DFT results

Compound & Symmetry & System & Theory & Remark & Result & measured \\
\hline
Al3Ga3S6TeSe2 & Cm & +3% biaxial strain in the (001) plane & TASK & doubtful & electron effective mass 0.47 electron masses & - \\
La8O8Te3S & No. 123 & - & GGA-PBEsol & - & formation energy -3.09 eV per atom & - \\
C10H6F6N2O2 & P-1 & - & r²SCAN+D3(BJ) & - & volume 9.8 Å³ per atom & volume 10.64 Å³/atom (294 K, diffraction) \\
LaPtGaN & No. 129 & -1.2% uniaxial strain parallel to [100] & optB88-vdW & - & theoretical band gap 0.00 eV & - \\
α-Bi2SeO5 & - & ε_biax = +3% in the (010) plane & PET-OMat-S+D3(BJ) (machine-learned potential) & - & volume 16.7 Å³ per atom & unstrained Bi2SeO5 (Aem2): volume 15.91 Å³/atom (293 K, diffraction) \\
Li2SOH2 & No. 31 & - & AM05 & - & theoretical band gap 3.33 eV & - \\
Ag10Au2In3Sn & No. 47 & - & MACE-MPA-0 (machine-learned potential) & - & formation energy -0.06 eV per atom & - \\
C8H6N2O2Se4 & No. 2 & - & r²SCAN+D3(BJ) & - & lattice constant a 4.675 Å; lattice constant c 10.64 Å; density 2.753 g/cm³; mean distance to the nearest neighbour 1.320 Å; shortest distance from N to its first shell of neighbours 1.359 Å; longest distance from N to its first shell of neighbours 1.456 Å & - \\
CePt2Zn3 & No. 191 & ε_biax = -3% in the (0001) plane & r²SCAN & - & magnetic moment 0.12 μB per atom & - \\
Sr2Ag2PSb & No. 187 & ε_biax = +3% in the (10-10) plane & GGA-PBEsol & - & density of states within about 0.2 eV of the Fermi level 0.057 states/eV per atom; energy relative to the unstrained cell 12.33 meV/atom; mean in-plane stress, positive in tension 2.523 GPa & - \\
SrNiCuAu & No. 6 & ε_biax = -0.5% in the (100) plane & GGA-PBEsol & - & volume 20.3 Å³ per atom & - \\
Co10NiPtAl4 & No. 44 & -3% uniaxial strain parallel to [100] & GGA-PBEsol & - & lattice constant a 4.865 Å; lattice constant b 8.201 Å; lattice constant c 8.973 Å; density 8.822 g/cm³; mean distance to the nearest neighbour 2.405 Å; shortest distance from Ni to its first shell of neighbours 2.434 Å & - \\
Rh2O3(II)-type Ga2O3 & - & - & SevenNet-0 (machine-learned potential) & - & energy relative to the C2/m structure 84.60 meV/atom & - \\
CuCr5Se8 & F-43m & -2.4% biaxial strain in the (001) plane & r²SCAN & - & magnetic moment 1.07 μB per atom & - \\
Zn3InAlSe6 & R3 & -1.5% biaxial strain in the (0001) plane & r²SCAN+D3(BJ) & - & electron effective mass 0.17 electron masses & - \\
Ba4TiRuO8 & No. 65 & uniaxial ε_[010] = -1.5%, ε_⊥ = 0 & v2-sregTM & - & largest spin moment on one atom 1.340 μB & - \\
Ag2ZnSiTe4 & No. 82 & - & GGA-PBEsol & - & volume 29.0 Å³ per atom & - \\
La4GePTe2 & No. 74 & ordered, space group Imma, 46% unlike pairs & HSE & - & density of states within about 0.4 eV of the Fermi level 0.282 states/eV per atom & - \\
Ba2Mg2As2O & No. 139 & - & MACE-MPA-0 (machine-learned potential) & - & elastic constant C44 20.29 GPa; Poisson's ratio (Hill average) 0.199; longitudinal speed of sound in a polycrystal 3.767 km/s; transverse speed of sound in a polycrystal 2.308 km/s; elastic Debye temperature 263.4 K & - \\
Cd2SnSiP4 & I-4 & - & HSE & - & volume 23.3 Å³ per atom & - \\
CoPd2 & No. 139 & - & RPA@PBEsol & doubtful: it includes the strain energy of another functional's geometry & formation energy -0.06 eV per atom & - \\
Ge3Sn4 & P-3m1 & - & r²SCAN & - & formation energy 0.26 eV per atom & - \\
As2S2Se & No. 160 & - & DD-RSH-CAM & - & theoretical band gap 0.99 eV & As2S2Se (amorphous): optical gap 2.1 eV \\
ZnLa2C2 & I4/mmm & - & WC & - & theoretical band gap 0.00 eV & - \\